First-principles data

At the PET-OMAD-S+D3(BJ) (machine-learned potential) level, Bi2Te3 (R-3m) shows a mean atomic volume of 32 Å^3/atom. In the lab, it shows a volume of 33.87 Å³/atom (diffraction).

At the BLYP+D3(BJ) level, CuAg7O4 (R-3m) (-2% (10-10) biaxial strain) shows a mean atomic volume of 17 Å^3/atom.

According to PET-OMat-S (machine-learned potential), TlAlSe2 (I4/mcm) has a mean atomic volume of 27 Å^3/atom.

At the PBE+D3(BJ) level, PtSnSSe3 (P3m1) shows a mean atomic volume of 22 Å^3/atom.

At the GGA-PBE level, SrLaFe2O6 (P4/mmm) (opposite spins on successive (001) layers) shows a mean atomic volume of 12 Å^3/atom.

At the GGA-PBEsol level, Ti2TaNi2PdGe3 (Amm2) shows a mean atomic volume of 14 Å^3/atom.

According to GGA-PBEsol, Pd5Al3 (Pbam) has a mean atomic volume of 14 Å^3/atom.

At the bond-order (force field) level, wurtzite CdTe (P63mc) shows a mean atomic volume of 34 Å^3/atom. Experimentally, CdTe (F-43m) has a volume of 34.01 Å³/atom (diffraction).

At the GFN1-xTB (tight binding) level, CuAu-ordered Ga0.5Al0.5As shows a mean atomic volume of 23 Å^3/atom.

According to DFT-LDA, ordered AlP0.5Sb0.5 (R3m) has a mean atomic volume of 24 Å^3/atom.

At the GFN1-xTB (tight binding) level, ordered Sn0.125Si0.875 (Pmm2) shows a mean atomic volume of 23 Å^3/atom.

At the GGA-PBE level, FePt2Ni (P4/mmm) (+2% (110) biaxial strain) shows a mean atomic volume of 14 Å^3/atom.

At the DFT-LDA level, orthorhombic SiSe2 (Ibam) (+1.5% (001) biaxial strain) (remark: doubtful: it relaxed to a cell whose proportions differ from the given one's by over 8%) shows a mean atomic volume of 27 Å^3/atom. Experimentally, unstrained SiSe2 (Ibam) has a volume of 28.28 Å³/atom (diffraction).

According to revPBE, ordered ZnS0.2Se0.4Te0.4 (R3m) has a mean atomic volume of 26 Å^3/atom.

According to GGA-PBE, HfTa5N6 (P-31m) has a mean atomic volume of 11 Å^3/atom.

At the r²SCAN level, MoIrSi (F-43m) shows a mean atomic volume of 17 Å^3/atom.